Al2S2Se in Imm2, #44, in the unit cell of Ga2S2Se
functional: HSE06
calculated band gap: 2.17 eV

Au2BrCs3 in Immm, #71, at 2 gigapascals
functional: LDA
calculated band gap: 2.32 eV

CuInS4Sn in I-4, #82
functional: HSE06
calculated band gap: 1.86 eV
experiment: CuInS4Sn (I-4): band gap 1.4 eV (nanostructure, UV-vis absorption)

eta-AuSn4 in Ccce
functional: BEEF-vdW
calculated band gap: 0.00 eV

GaGdIr3Y in R3m, #160
functional: PBEsol+U
calculated band gap: 0.00 eV

H6PdSr in R-3m, #166, uniaxially strained by -0.75% along [0001]
functional: TPSS
calculated band gap: 2.15 eV

ordered SiSe0.5S1.5 in C2, #5
functional: HSE06
calculated band gap: 3.90 eV

Li2ZnSc2Se4S in Cm
functional: r2SCAN0
calculated band gap: 4.31 eV

BaLi2Se2 in I4/mmm, #139, in the unit cell of Li2BaTe2
functional: DD-r2SCANH
calculated band gap: 3.39 eV

ZnGaN2 in P-4m2
functional: LDA (VWN)
calculated band gap: 0.00 eV

Al2AuZr in P4/mmm, #123, in the unit cell of ZrAuGa2
functional: optB88-vdW
calculated band gap: 0.00 eV

NaYSeTe in I212121, -0.8% biaxial strain in the (001) plane
functional: HSE06
calculated band gap: 3.16 eV

nickel disulphide in P-3m1, #164
functional: rSCAN
calculated band gap: 0.00 eV
experiment: NiS2 (vaesite, Pa-3): band gap 0.3 eV (300 K, approximate value)

Ga2InPd3Rh3Zn3 in Cmm2, #35
functional: HSE06
calculated band gap: 0.00 eV

Ag3InSr2 in Cm, #8, at 2 gigapascals
functional: r²SCAN
calculated band gap: 0.00 eV

As3Ba3In2P in C2, #5, at 4 gigapascals
functional: r²SCAN
calculated band gap: 1.27 eV